DFT results

With r2SCAN meta-GGA, we obtain for Sc3BeSi5 [P-62m] an average volume per atom of 16 Å^3/atom.
When ErSF (P4/nmm) is measured, the density is 7.63 g/cm³ (tetragonal PbFCl type, X-ray density). Calculations on ErSF [P4/nmm] with r2SCAN meta-GGA yield a mass per unit volume of 7.72 g/cm^3 and a decomposition energy ΔE_d (compound minus competing phases) of -3 meV per atom.
Calculations on MnNiP (manganese nickel phosphide) [P4/nmm] with GGA-PBE yield an average volume per atom of 12 Å^3/atom.
Calculations on Hf₃InC (hafnium indium carbide) [Pm3̄m] with r2SCAN meta-GGA yield a total magnetic moment per atom of 0.0 Bohr magnetons per atom.
With r2SCAN meta-GGA, we obtain for Na₂PtTe₂ (sodium platinum telluride) [Cmc2₁] a mass per unit volume of 6.00 g/cm^3, a decomposition energy ΔE_d (compound minus competing phases) of 10 meV per atom and a cohesive energy per atom of 3.30 eV per atom.
With r2SCAN meta-GGA, we obtain for TiReGe [P4/nmm] a total magnetic moment per atom of 0.0 Bohr magnetons per atom.
When Ru3Sn7 (Im-3m) is measured, the volume is 20.46 Å³/atom (293 K, diffraction). With GGA-PBE, we obtain for intermetallic Ru₃Sn₇ [Im3̄m] an average volume per atom of 21 Å^3/atom.
Calculations on Nb₄Tl₂C₃ (niobium thallium carbide) [P3̄m1] with r2SCAN meta-GGA yield an E_form of -0.4 eV per atom.
With GGA-PBE, we obtain for diplatinum silicide [Fm3̄m] a total magnetic moment per atom of 0.0 Bohr magnetons per atom.
Calculations on intermetallic Fe₄NiPd₂Au [P4/mmm] with r2SCAN meta-GGA yield a mass per unit volume of 10.70 g/cm^3, a decomposition energy ΔE_d (compound minus competing phases) of 55 meV per atom, a cohesive energy per atom of 4.43 eV per atom and a Fermi-level density of states of 0.56 per eV per atom.
Calculations on intermetallic K₂Na₃LiBi₂ [Pn3̄m] with GGA-PBE yield an E_form of -0.4 eV per atom.
Calculations on GdTaNb₃C₅ (gadolinium tantalum niobium carbide) [R3m] with r2SCAN meta-GGA yield a maximum magnetic moment on an individual atom of 6.91 μ_B, a J_s of 0.67 T, a magnitude of the spin polarisation P at the Fermi energy of 2 % and a magnetic energy difference ΔE = E_other − E_FM (lowest-energy other order) of 6 meV per magnetic atom.